Calculations on the (11-20) surface of SiC (space group P-6m2) (6.2 Å film) with vdW-DF yield a calculated band gap Eg of 0.86 eV. Experimentally, bulk SiC (6H, P63mc) has a band gap of 3.0 eV (298 K).
Calculations on the (001) surface of rutile VO2 (space group P42/mnm) (5.7 Å film) with GGA-PBE yield a calculated band gap Eg of 0.00 eV. As measured, bulk VO2 (phase not stated) has a band gap of 0.61 eV (semiconducting phase, from analysis of transport data, electrical measurements).
With HSE06@PBE, we obtain for a (100)-oriented surface of low cristobalite (SiO2) (5.1 Å film) a calculated band gap Eg of 7.53 eV. In the lab, bulk SiO2 (amorphous) shows a band gap of 9.3 eV (photoconductivity).
Calculations on a (11-20) film of WTiC2 (about 8 Å thick ({110} on the underlying cubic axes)) with RPBE yield a calculated band gap Eg of 0.00 eV.
Calculations on M'-YTaO4 with vdW-DF2 yield a calculated band gap Eg of 3.98 eV. Experiment gives YTaO4 (P2/c) an optical gap of 5.1 eV (at an unstated temperature, from absorption and luminescence, on a powder).
With HSE06@PBE, we obtain for a sheet of WSTe (space group P-3m1) (5 layers) a calculated band gap Eg of 0.71 eV.
With LDA, we obtain for TaNbSe8 (space group P422) a calculated band gap Eg of 0.00 eV.
With HSE, we obtain for a sheet of HfSnZr2O8 a calculated band gap Eg of 4.41 eV.
Calculations on GaAl2As3 (space group Imm2) with HSE06@PBE yield a calculated band gap Eg of 2.06 eV.
Calculations on TlInP2 (space group R3m) with PBE+D3(BJ) yield a calculated band gap Eg of 0.00 eV.
Calculations on the (100) surface of PbSnSTe (space group Pmmn) (4.4 Å film) with GGA-PBEsol yield a calculated band gap Eg of 0.87 eV.
Calculations on RbSrCO3F (space group P-6m2) with GGA-PBEsol yield a calculated band gap Eg of 4.24 eV.